cobalt(II) aluminate (Fd-3m) by rSCAN → calculated lowest direct band-gap energy E_dir 2.419 eV [observed: CoAl2O4 (Fd-3m): band gap 3.9 eV (powder, nanostructure, diffuse reflectance)]
BiSbS3 (R3m), at the lattice parameters of BiSbSe3 by B3PW91 → calculated lowest direct band-gap energy E_dir 1.515 eV
SnSi3O8 (P3), at the lattice parameters of GeSi3O8 by HSE06 → calculated lowest direct band-gap energy E_dir 5.481 eV
scandium sesquioxide (P6/mmm), at the lattice parameters of Y2O3 by PBE → calculated lowest direct band-gap energy E_dir 1.552 eV [observed: unstrained Sc2O3 (cubic, Ia-3): band gap 6.0 eV]